Task: estimate the DFT (LDA) result for K4CdP2 [R-3m] (remark: without LO-TO splitting).
Answer: highest Γ-point phonon frequency 356 1/cm
As measured, it has a highest zone-centre phonon of 355 cm⁻¹ (powder, far-infrared absorption).

Q: What does DFT-PBE give for PtNiSi2 [Pmc21] (-1.5% uniaxial strain along [001])?
A: The volume is 13.7 Å³/atom.

Task: estimate the DFT-PBE result for AlTaO4 [P-4m2].
Answer: volume 10.0 Å³/atom
Experiment gives AlTaO4 (C2/m) a volume of 11.73 Å³/atom (diffraction).

Task: estimate the DFT-PBEsol result for alpha-Al2O3 [R-3c].
Answer: effective mass of electrons 0.37 m₀